DFT results

Compound	Symmetry	System	Method	Remark	Result	experiment
Sr3SeTe2	C2/m	S-for-Se substitution (S(Se)), on 1 of 5 sublattice sites	DD-PBE0	-	computed largest energy gap near the Fermi level 2.740 eV; computed E_LUMO − E_HOMO 2.740 eV	-
CdBi2PbO6	R3	S substituting for O (site 1 of 2), 1 in 24	DFT-HSE06	-	computed largest energy gap near the Fermi level 2.499 eV; computed E_LUMO − E_HOMO 2.499 eV	-
Pb3SSeTe	P3m1	Bi-for-Se substitution (Bi(Se)) (site 2 of 2), on 1 of 6 sublattice sites	DFT-HSE06	-	computed largest energy gap near the Fermi level 0.565 eV; computed E_LUMO − E_HOMO 0.000 eV	-
scheelite-type LuVO4	I41/a	-	CAM-B3LYP	-	computed largest energy gap near the Fermi level 7.355 eV; computed E_LUMO − E_HOMO 7.355 eV	LuVO4 (I41/amd): band gap = 3.79 eV (normal-incidence reflectance maximum)
B4P3Sb	Amm2	neutral Sb interstitial, 64-atom cell	B3LYP	doubtful: a label or description may not fit the structure that was computed	computed largest energy gap near the Fermi level 0.978 eV	-
ordered SnPtS2.5Se1.5	Pm	neutral Se vacancy (V(Se)) (site 2 of 3), 24 atoms per supercell	B3PW91	-	computed largest energy gap near the Fermi level 0.961 eV; computed E_LUMO − E_HOMO 0.961 eV	-
MgPbSn2Te4	P2/m	neutral Te vacancy (next to 1 Mg, 2 Pb and 3 Sn), 32-atom cell	GW (G₀W₀@r2SCAN)	-	computed largest energy gap near the Fermi level 0.285 eV; computed E_LUMO − E_HOMO 0.285 eV	-
ordered Cd0.125Zn0.875S0.75Te0.25	Cm	Sb-for-Te substitution (Sb(Te)) (next to 1 Cd and 3 Zn), on 1 of 4 sublattice sites	r2SCAN+D4	-	computed largest energy gap near the Fermi level 0.455 eV; computed E_LUMO − E_HOMO 0.000 eV	-
InVO4	Cmcm	Sc substituting for V, 1 in 6	DFT-HSE06	-	computed largest energy gap near the Fermi level 2.753 eV; computed E_LUMO − E_HOMO 2.753 eV; total magnetic moment per cell 2 μB; largest local spin magnetic moment μ_spin 0.849 μB	-
Al6P3AsSb2	Pm	neutral O in an interstitial position (O(i)), 24 atoms per supercell	DFT-HSE06	-	computed largest energy gap near the Fermi level 1.411 eV; computed E_LUMO − E_HOMO 1.411 eV	-
HfP2S6	Fdd2	Te-for-P substitution (Te(P)), on 1 of 8 sublattice sites	DFT-HSE06	-	computed largest energy gap near the Fermi level 1.251 eV; computed E_LUMO − E_HOMO 1.233 eV; total magnetic moment per cell 1 μB; largest local spin magnetic moment μ_spin 0.192 μB	-
ZrMo2O8	C2/m	-	HISS	-	computed largest energy gap near the Fermi level 4.992 eV; computed E_LUMO − E_HOMO 4.992 eV	-
Ba4GaTaO8	Cmmm	-	HISS	-	computed largest energy gap near the Fermi level 5.469 eV; computed E_LUMO − E_HOMO 5.469 eV	-
PbAt2	C2/m	Br-for-At substitution (Br(At)), on 1 of 24 sublattice sites	DFT (LDA)	-	computed largest energy gap near the Fermi level 1.332 eV; computed E_LUMO − E_HOMO 1.332 eV	-
SnS2	C2/m	P-for-S substitution (P(S)), on 1 of 24 sublattice sites	DFT (LDA)	doubtful	computed largest energy gap near the Fermi level 0.933 eV	undoped SnS2 (CdI2 type, berndtite, P-3m1): band gap = 2.2 eV
ordered In0.5Ga0.5P0.5As0.5	P-4m2	-	DFT-HSE06	-	computed largest energy gap near the Fermi level 1.192 eV; computed E_LUMO − E_HOMO 1.192 eV	-
α-PbO2-type MgF2	-	-	DFT-HSE06	-	computed largest energy gap near the Fermi level 9.569 eV; computed E_LUMO − E_HOMO 9.569 eV	MgF2 (P42/mnm): band gap = 12.0 eV
In4ClI3	Cmmm	-	DFT-HSE06	-	computed largest energy gap near the Fermi level 1.704 eV; computed E_LUMO − E_HOMO 1.704 eV	-
Sr2OPo	P4/nmm	-	LAK	-	computed largest energy gap near the Fermi level 2.150 eV; computed E_LUMO − E_HOMO 2.150 eV	-
Ga3N2P	Cm	As-for-N substitution (As(N)) (site 3 of 4), on 1 of 12 sublattice sites	DFT-HSE06	-	computed largest energy gap near the Fermi level 1.059 eV; computed E_LUMO − E_HOMO 1.059 eV	-
LaPO4	P6222	neutral P interstitial, 36-atom cell	DFT-HSE06	-	computed largest energy gap near the Fermi level 2.303 eV; computed E_LUMO − E_HOMO 2.303 eV; total magnetic moment per cell 1 μB; largest local spin magnetic moment μ_spin 0.168 μB	undoped LaPO4 (P21/c): band gap = 8.7 eV
In2Ga3AlAs6	Pmm2	-	BEEF-vdW	-	computed largest energy gap near the Fermi level 0.218 eV; computed E_LUMO − E_HOMO 0.218 eV	-
ordered Hg0.6Zn0.4Te	Cm	neutral Te vacancy (V(Te)) (site 1 of 5), 30 atoms per supercell	DFT-HSE06	-	computed largest energy gap near the Fermi level 0.705 eV; computed E_LUMO − E_HOMO 0.705 eV	-
Ge5Si	C2	-	DFT-PBEsol	-	computed largest energy gap near the Fermi level 0.533 eV; computed E_LUMO − E_HOMO 0.533 eV	-
MnSb2O6	P-31m	Bi-for-Sb substitution (Bi(Sb)), dopant: Bi, 16.7%	GAM	doubtful	computed largest energy gap near the Fermi level 0.913 eV	MnSb2O6 (P321): band gap = 1.78 eV (nanostructure, photoacoustic spectroscopy)
chalcopyrite AgGaS2	I-42d	Cd-for-Ga substitution (Cd(Ga)), on 1 of 8 sublattice sites	DFT-HSE06	doubtful: the moment doesn't fit the electron count, so bands are partly filled on this k-mesh	computed largest energy gap near the Fermi level 2.156 eV; computed E_LUMO − E_HOMO 0.000 eV; total magnetic moment per cell 0.688 μB; largest local spin magnetic moment μ_spin 0.071 μB	undoped AgGaS2 (I-42d): band gap = 2.73 eV (direct)
Mg4Sn3Ge3O16	P3m1	-	GW (G₀W₀@r2SCAN)	-	computed largest energy gap near the Fermi level 4.742 eV; computed E_LUMO − E_HOMO 4.742 eV	-
FrYPo2	P63/mmc	-	DFT-HSE06	-	computed largest energy gap near the Fermi level 1.810 eV; computed E_LUMO − E_HOMO 1.810 eV	-
AgIn5Te8	P-42m	-	DSH	-	computed largest energy gap near the Fermi level 1.258 eV; computed E_LUMO − E_HOMO 1.258 eV	band gap = 1.11 eV (optical)
Mg2MnCl6	-	O-for-Cl substitution (O(Cl)) (next to 1 Mg and 2 Mn) in a sheet, on 1 of 18 sublattice sites	DFT (LDA)	-	computed largest energy gap near the Fermi level 0.789 eV; computed E_LUMO − E_HOMO 0.317 eV	-
Ga3AlB3N7	R3m	O-for-N substitution (O(N)) (site 7 of 7), dopant: O, 3.57%	B1WC	-	computed largest energy gap near the Fermi level 2.746 eV; computed E_LUMO − E_HOMO 0.000 eV	-
Ga7Te10	R32	Al-for-Ga substitution (Al(Ga)) (site 1 of 3), on 1 of 14 sublattice sites	DFT-r2SCAN	-	computed largest energy gap near the Fermi level 1.192 eV; computed E_LUMO − E_HOMO 1.192 eV	-